{"compound": "La4Ir3", "space_group": "I-43d", "method": "DFT-PBE", "volume [Å³ per atom]": 26.1}
{"compound": "CeB₆", "space_group": "Pm-3m", "system": "no spin", "experiment": "CeB6 (simple cubic hexaboride, Pm-3m): bulk modulus 166 GPa (300 K, x-ray diffraction under pressure)", "method": "DFT-PBE", "bulk modulus [GPa]": 175}
{"compound": "Ba₂TiGe₂O₈", "space_group": "P4bm", "experiment": "density 4.89 g/cm³ (fresnoite type, powder, X-ray)", "method": "DFT-r2SCAN", "density [g/cm³]": 4.80, "energy above competing phases [meV/atom]": 9, "cohesive energy [eV/atom]": 5.71}
{"compound": "VMoB4", "space_group": "R-3m", "method": "DFT-r2SCAN", "theoretical band gap [eV]": 0.00}
{"compound": "NiCoF6", "space_group": "P21/c", "method": "r²SCAN+U", "volume [Å³ per atom]": 11.3}
{"compound": "Mg2PbP2", "space_group": "P-3m1", "method": "DD-RSH-CAM with spin-orbit coupling", "theoretical band gap [eV]": 0.70}
{"compound": "Li2S", "space_group": "P-62m", "method": "DFT-HSE06", "theoretical least direct gap [eV]": 4.58}
{"compound": "RuBe₃", "space_group": "P6₃/mmc", "method": "DFT-r2SCAN", "magnetic moment [μB per atom]": 0.00}